First-principles data

With GGA-PBEsol, we obtain for cobalt zinc telluride (CoZnTe2) in P3m1, no. 156 an atomic volume of 25.3 Å³ per atom.
Calculations on wurtzite TeZn in P63mc, no. 186 ((0001) biaxial strain, ε = +3%) with PET-MAD-S 1.6 (machine-learned potential) yield an atomic volume of 29.8 Å³ per atom. In the lab, unstrained TeZn (P63mc) shows a volume of 27.59 Å³/atom (diffraction).